Task: estimate the PBE result for magnesium tin nitride (MgSnN<sub>2</sub>) [R3m] (uniaxially strained by +1% along [0001]).
Answer: theoretical band gap 0.0 eV
Measurements on unstrained MgSnN2 (alloy, Fm-3m) find a band gap of 2.3 eV.

Q: What does PBEsol give for MgZnO<sub>2</sub> [Pmn2<sub>1</sub>]?
A: The volume is 12 Å³ per atom.

Q: What does PBEsol give for CdCrSi [C2]?
A: The volume is 16 Å³ per atom.

Task: estimate the revPBE result for matlockite-type SrFCl (ε<sub>biax</sub> = +2.4% in the (001) plane, all other strains zero).
Answer: electron effective mass 0.59 electron masses

Task: estimate the PBEsol result for Cs2Pb2Cl5Br [Cmmm].
Answer: formation energy -1.5 eV per atom

Q: What does vdW-DF-cx give for WSSe [P-3m1]?
A: The formation energy is -0.8 eV per atom.

Task: estimate the BLYP result for delafossite silver cobaltite [R-3m].
Answer: theoretical band gap 0.0 eV

Q: What does PBE give for HfZrO4 [P-4m2] (at 4 GPa)?
A: The theoretical smallest direct gap is 4.361 eV.

Task: estimate the LAK result for Nb<sub>2</sub>CGe [R-3m].
Answer: density of states within about 0.2 eV of the Fermi level 0.551 states/eV per atom and mean Fermi velocity 5.144 10⁵ m/s

Task: estimate the LAK result for Hg<sub>2</sub>AsCl [P3m1].
Answer: volume 33 Å³ per atom

Q: What does r2SCAN give for Ti<sub>2</sub>W<sub>2</sub>AlC<sub>3</sub> [P3m1] (uniaxially strained by -2% along [0001])?
A: The mean transverse strain is 0.461 %.

Task: estimate the LDA result for gold (Au) [I4/mmm].
Answer: density of states within about 0.2 eV of the Fermi level 0.279 states/eV per atom and mean Fermi velocity 13.87 10⁵ m/s

Q: What does GFN1-xTB (tight binding) give for a sheet of NbWS4 (+2% uniaxial strain in its plane, at right angles to a shortest lattice vector)?
A: The density of states within about 0.2 eV of the Fermi level is 0.818 states/eV per atom, the energy relative to the unstrained cell is 2.964 meV/atom and the uniaxial stress, positive in tension is 1.371 N/m.

Task: estimate the PBEsol result for NiAgIn [P3m1] (uniaxially strained by -2% along [1-100]).
Answer: volume 16 Å³ per atom

Task: estimate the PBEsol result for KLiBi2O6 [R3].
Answer: lattice constant a 5.740 Å, lattice constant c 14.43 Å, density 6.774 g/cm³ and mean distance to the nearest neighbour 2.148 Å

Q: What does LDA give for MgHgSe<sub>2</sub> [P4/mmm] (pressure: 1.5 GPa)?
A: The volume is 21 Å³ per atom.